Simulation summary

BLYP gives Ga3AsSb2 (Imm2) (+0.5% uniaxial strain along [010]) an energy relative to the unstrained cell of 0.153 meV/atom and a uniaxial stress, positive in tension of 0.345 GPa.

CHGNet 0.3.0 (machine-learned potential) predicts that ScInO3 (P63/mmc) (+1.5% biaxial strain in the (10-10) plane) has a volume of 13.4 Å³/atom.

r²SCAN gives HfNbN2 (P-6m2) (under uniaxial strain of +2% in the [11-20] direction) a lowest optical phonon at the zone centre (negative if imaginary) of 126.3 cm⁻¹.

GGA-PBEsol predicts that Al2PAs (P3m1) ((11-20) biaxial strain, ε = -4.5%) has a strain normal to the (11-20) plane of 3.992 %.

rev-vdW-DF2 gives VSnPtSe6 (P3m1) a formation energy of -0.42 eV/atom.

PET-OMat-S+D3(BJ) (machine-learned potential) predicts that TaVMo2O11 (R3m) has a bulk modulus of 67 GPa.

r2SCAN+D3(BJ) gives Mo3ReS8 (P-6m2) a volume of 17.8 Å³/atom.

PBE+D3(BJ) gives InVSe4 (Pmn2_1) a volume of 22.0 Å³/atom.

GGA-PBEsol predicts that SiGe (P-3m1) (under uniaxial strain of -1.5% in the [0001] direction) has a mean transverse strain of 0.245 %.

PET-OMat-S+D3(BJ) (machine-learned potential) predicts that Mg2CaHgO4 (R3m) (pressurized to 15 GPa) has a volume of 10.7 Å³/atom.

r²SCAN gives NaCo4Sb12 (Im-3) a density of 7.541 g/cm³, a mean distance to the nearest neighbour of 2.594 Å, a lattice constant a of 9.115 Å and a mean distance from the Co site to its 6 nearest neighbours of 2.545 Å.

GGA-PBEsol predicts that B2 AuCd (+2.4% (001) biaxial strain, out-of-plane dimension fixed) (remark: without LO-TO splitting) has a highest zone-center phonon of 107 cm-1.

r²SCAN gives NbW2TaSi5 (Cm) a density of states within about 0.2 eV of the Fermi level of 0.347 states/eV per atom.

GGA-PBEsol predicts that Ga4Sb3Bi (Pm) has a volume of 29.3 Å³/atom.

WC predicts that PdCuSn2 (P-3m1) has a density of states within about 0.4 eV of the Fermi level of 0.373 states/eV per atom.

vdW-DF-cx gives In4C2Sn (R3m) a calculated band gap of 0.00 eV.

GGA-PBEsol predicts that TiAu (Pmma) (pressurized to 9 GPa) has a lattice constant a of 4.545 Å, a lattice constant b of 2.783 Å, a lattice constant c of 4.869 Å, a density of 13.20 g/cm³, a mean distance to the nearest neighbour of 2.752 Å and a mean distance from the Au site to its 12 nearest neighbours of 2.792 Å. When TiAu (orthorhombic Pmma) is measured, a = 4.632, c = 4.886 Å (300 K, x-ray diffraction, on the paper's own axes).

GGA-PBE predicts that W3Mo2 (Fmmm) ((001) biaxial strain, ε = -1%) has a volume of 15.9 Å³/atom.

SevenNet-l3i5 (machine-learned potential) gives TaNbW5Mo (R3m) ((0001) biaxial strain, ε = +0.8%) a volume of 16.6 Å³/atom.

HSE predicts that a freestanding sheet of In3GaTe2Se2 has a calculated smallest direct gap of 2.086 eV.

GW (G0W0 from LDA) gives H (Cmmm) a calculated smallest direct gap of 14.71 eV. In experiments on H2 (solid, P63/mmc), the optical gap is 10.9 eV (electronic excitation threshold at zero pressure).

MACE-MPA-0 (machine-learned potential) predicts that GdLaRu4Si4 (Cmmm) has a shear modulus (Hill average) of 69.91 GPa and a Young's modulus (Hill average) of 176.9 GPa.

r²SCAN predicts that W2MoHfSi5 (Cm) has a volume of 14.6 Å³/atom.

PET-MAD-S 1.6 (machine-learned potential) predicts that Pb2NbZrO6 (P4/mmm) (-4.5% biaxial strain in the (001) plane, other dimensions held) has an energy relative to the unstrained cell of 87.97 meV/atom and a mean in-plane stress, positive in tension of -26.07 GPa.